First-principles data

| Crystal | Symmetry | Case | Functional | Remark | Result | lab value |
|---|---|---|---|---|---|---|
| ordered Ge0.75Si0.25 | C2/m | - | DFT-r2SCAN | - | calculated band gap 0.6 eV | - |
| MgGeSb2 | Pna2_1 | - | DFT-r2SCAN | - | density 4.486 g/cm³; mean distance to the nearest neighbour 2.682 Å; lattice constant a 7.631 Å; lattice constant b 9.025 Å; lattice constant c 7.319 Å; mean distance from the Sb site to its 4 nearest neighbours 2.739 Å | - |
| Al2NiRu | Pmn2_1 | - | DFT-PBEsol | doubtful: it includes the strain energy of another functional's geometry | formation energy -0.3 eV per atom | - |
| InAlPBi | R3m | - | AM05 | - | density of states within about 0.2 eV of the Fermi level 0.225 states/eV per atom; mean Fermi velocity 4.118 10⁵ m/s | - |
| WZ aluminum arsenide | - | under biaxial strain of +3% in the (0001) plane, other dimensions fixed | rev-vdW-DF2 | - | energy relative to the unstrained cell 20.92 meV/atom; mean in-plane stress, positive in tension 4.452 GPa | - |
| Pb3Mg2Se5 | I4/mmm | [100] axis strained uniaxially by -0.8% | PET-OMat-S (machine-learned potential) | - | volume 27 Å³ per atom | - |
| Al2CuNi2Ir | P-4m2 | - | DFT-PBEsol | - | formation energy -0.1 eV per atom | - |
| Ni2MnSb | P4/mmm | P4/mmm ordering, 67% unlike pairs | DFT (LDA) | - | net magnetic moment 0.7 μB per atom | Ni2MnSb (Fm-3m): saturation moment per atom 0.825 μB |
| bismuth bromide | P6_322 | -1.5% isotropic strain within the (0001) plane | PET-OMat-S+D3(BJ) (machine-learned potential) | - | volume 33 Å³ per atom | unstrained BiBr3 (C2/m): volume 36.37 Å³/atom (diffraction) |
| SnMgGe2Sb4 | Cm | +3% [010] uniaxial strain, lateral dimensions fixed | DFT-r2SCAN | - | mean distance to the nearest neighbour 2.855 Å; shortest distance from Mg to its first shell of neighbours 2.930 Å; longest distance from Mg to its first shell of neighbours 3.537 Å | - |
| ZrSnSSe3 | Pm | lattice parameters set to SnPtSSe3 values | PBE+D3(BJ) | - | density of states within about 0.2 eV of the Fermi level 0.215 states/eV per atom | - |
| SnTa3 | Pm-3n | -1.2% isotropic strain within the (001) plane | DFT-r2SCAN | - | density of states within about 0.2 eV of the Fermi level 1.013 states/eV per atom | - |